[rSCAN] lonsdaleite (C) (P6_3/mmc), at 2 GPa: directional harmonic mean hole mass ⟨1/m_h*⟩⁻¹ = 0.421 m0 [experimental value: C (diamond, Fd-3m): hole mass 1.1 m_e (single crystal, 1e+16 carriers per cm³, 300 K, type IIb, p-type, optical)]
[WC] GeS, sheet: electron band mass = 0.31 m0
[rVV10] MoReSe4 (P-6m2): total magnetic moment per atom = 0.10 μB/atom
[PBEsol] SrTaP2Cl (Ima2), +2.4% biaxial strain in the (001) plane: total energy per atom referenced to zero strain = 9.541 meV atom⁻¹, ⟨σ_∥⟩ (tension positive) = 2.752 GPa
[PBEsol] Au2Sb (P4/nmm), on the lattice of Zn2Sb: mean density of states in a window of roughly ±0.2 eV centred on E_F = 0.393 states/eV per atom
[SevenNet-0 (machine-learned potential)] rhombohedral Sb, +2% biaxial strain in the (0001) plane: atomic volume = 32.7 Å^3/atom [experimental value: unstrained Sb (R-3m): volume 30.21 Å³/atom (299 K, diffraction)]
[r2SCANh] GaInAsSb (Pmm2), +6.75% shear strain between [100] and [010]: calculated band gap = 0.41 eV
[SCAN] YbMg2SbBi (P3m1), -2.25% uniaxial strain along [0001], other dimensions held (remark: 4f levels left out): calculated minimum direct energy gap = 1.089 eV
[SCAN] TaGe (P6_3/mmc): atomic volume = 21.3 Å^3/atom
[PBEsol] ScTaO4 (P-4m2): lowest zone-center optical phonon frequency (negative if imaginary) = -125.0 1/cm, average high-frequency dielectric constant = 6.127, directionally averaged long-wavelength refractive index = 2.475, birefringence (n_e − n_o) = -0.283
[MACE-MPA-0 (machine-learned potential)] Co6MnO8 (R-3m) (remark: doubtful): bulk modulus B = 130 GPa
[PBEsol] NaSnIBr2 (P4/mmm): lowest zone-center optical phonon frequency (negative if imaginary) = -61.14 1/cm
[r2SCAN+rVV10] CaMnSb2 (I4/mmm), at 8 GPa: maximum atom-resolved spin moment = 3.897 μ_B
[PBEsol] scheelite-type BaWO4: calculated band gap = 4.66 eV
[RPBE] Ni2CuZn3 (P4/mmm), +2% biaxial strain in the (110) plane, other dimensions held: mean density of states in a window of roughly ±0.2 eV centred on E_F = 0.437 states/eV per atom, total energy per atom referenced to zero strain = 8.969 meV atom⁻¹, ⟨σ_∥⟩ (tension positive) = 5.497 GPa
[r2SCAN+rVV10] TiSnS3Se (P3m1): calculated band gap = 0.17 eV